DFT results

crystal  symmetry  system  lab value  theory  remark  result
high cristobalite (O2Si)  -  +1% (110) biaxial strain  unstrained O2Si (Fd-3m): volume 15.04 Å³/atom (diffraction)  BKS (force field)  -  volume 17.1 Å³ per atom
Cu7Zn  No. 10  -  -  PBEsol  -  lowest optical phonon at the zone centre (negative if imaginary) 81.60 cm⁻¹
PtS4Sn  No. 156  -  -  PBE+D3(BJ)  -  mean electron effective mass 0.55 electron masses
AuS2Sb  No. 12  -  -  RPBE+D3  -  calculated band gap 0.00 eV
SnPb3CGe3  Cm  -  -  PBE  -  formation energy 0.51 eV per atom
rutile O2W  No. 136  -  -  rev-vdW-DF2  -  elastic constant C33 515.6 GPa; elastic constant C44 156.6 GPa; Poisson's ratio (Hill average) 0.284
PbSi2  P3m1  -  -  PBE  -  bulk modulus 51 GPa
HfO6PbSr2  No. 123  -  -  PBEsol  -  formation energy -2.53 eV per atom
rock-salt MgS  No. 225  -  -  optB88-vdW  doubtful: the result may have an error that comes from the set-up or the analysis  mean electron effective mass 0.35 electron masses
SeTeW  No. 186  -  -  LAK  doubtful: it includes the strain energy of another functional's geometry  formation energy -0.15 eV per atom
ClIn2N  -  2D form  -  HSE06@PBE  -  calculated smallest direct gap 1.695 eV
GeNi2Si  No. 31  -  -  PW91  -  formation energy -0.34 eV per atom
FeMnP2Te6  -  2D form  -  HSE06  doubtful: this k-mesh is coarse for a metal  work function 5.00 eV
AsGeMgN  No. 156  -  -  r2SCAN  -  calculated band gap 1.31 eV
FeCoPdAu  Pmmm  -  -  SevenNet-0 (machine-learned potential)  -  volume 14.2 Å³ per atom
O8STe3Y8  No. 123  -  -  MACE-MPA-0 (machine-learned potential)  -  volume 18.7 Å³ per atom
Bi3GeS7Sb  No. 156  -2% (0001) biaxial strain  -  rev-vdW-DF2  -  mean electron effective mass 0.23 electron masses
CdMn2ZnS4  Pm  -  -  PBEsol  not the ground state  calculated band gap 0.33 eV
B2NP  No. 115  -  -  MACE-MPA-0 (machine-learned potential)  doubtful: it relaxed to a cell whose proportions differ from the given one's by over 8%  shear modulus (Hill average) 89.40 GPa; Young's modulus (Hill average) 227.5 GPa; elastic constant C11 241.7 GPa; elastic constant C12 58.39 GPa; elastic constant C13 177.4 GPa; elastic constant C33 376.3 GPa
CaKNbO6W  No. 216  -  -  r2SCAN  -  formation energy -2.71 eV per atom
B20 RuGe  P213  -  -  SevenNet-l3i5 (machine-learned potential)  -  volume 14.7 Å³ per atom
FeLi2Te2  No. 115  +1% (001) biaxial strain  -  LDA  not the ground state  density of states within about 0.2 eV of the Fermi level 0.981 states/eV per atom; spin polarisation near the Fermi level -98.77 %; largest spin moment on one atom 3.165 μB
Ni4GeSi3  R3  -  -  PET-OMat-S (machine-learned potential)  -  bulk modulus 163 GPa
In2O3  Pbca  +2.25% shear strain between [100] and [001]  -  r2SCAN  -  mean distance to the nearest neighbour 2.127 Å; shortest distance from O to its first shell of neighbours 2.106 Å; longest distance from O to its first shell of neighbours 2.293 Å
Mo6Te8Tl  No. 148  -  -  PET-OMat-S (machine-learned potential)  without LO-TO splitting  highest zone-center phonon frequency 267 cm⁻¹
ZnGe2O3  P4/nmm  -  -  vdW-DF2  -  density of states within about 0.4 eV of the Fermi level 0.104 states/eV per atom
Al7NiPt2Ru4  No. 99  -2.4% [110] uniaxial strain  -  MACE-MPA-0 (machine-learned potential)  -  volume 13.5 Å³ per atom
AlN2Sc  No. 227  -  -  MACE-MPA-0 (machine-learned potential)  -  formation energy -1.56 eV per atom
BaSrTi2O6  Cm  -3% biaxial strain in the (001) plane  Ba0.5Sr0.5TiO3 (alloy, Pm-3m): optical gap 3.2 eV (film, spin-coated at 8000 rpm on Si, annealed at 850 C, Tauc plot from reflectance)  r2SCAN  -  calculated band gap 2.23 eV
Ga8Se5S3  P3m1  -  -  HSE06@PBE  -  calculated smallest direct gap 1.783 eV
CdCs4F12Ni3  No. 166  -  -  r2SCAN  -  largest spin moment on one atom 1.760 μB
Hf4AlN3  P63/mmc  -  -  PBE  -  density 11.77 g/cm³; mean distance to the nearest neighbour 2.339 Å; lattice constant a 3.204 Å; lattice constant c 24.84 Å; mean distance from the Hf site to its first shell of neighbours 2.265 Å